How well do first-principles methods describe B2 CuZr?

Lattice constant a
- calculated, DFT (LDA): 3.192 Å
- calculated, DFT (PBE): 3.271 Å
- calculated, DFT (r2SCAN): 3.255 Å
- calculated, DFT (PBEsol): 3.225 Å
- measured: 3.256 Å (reference value quoted for comparison with XRD)
- measured: 3.262 Å (CsCl type)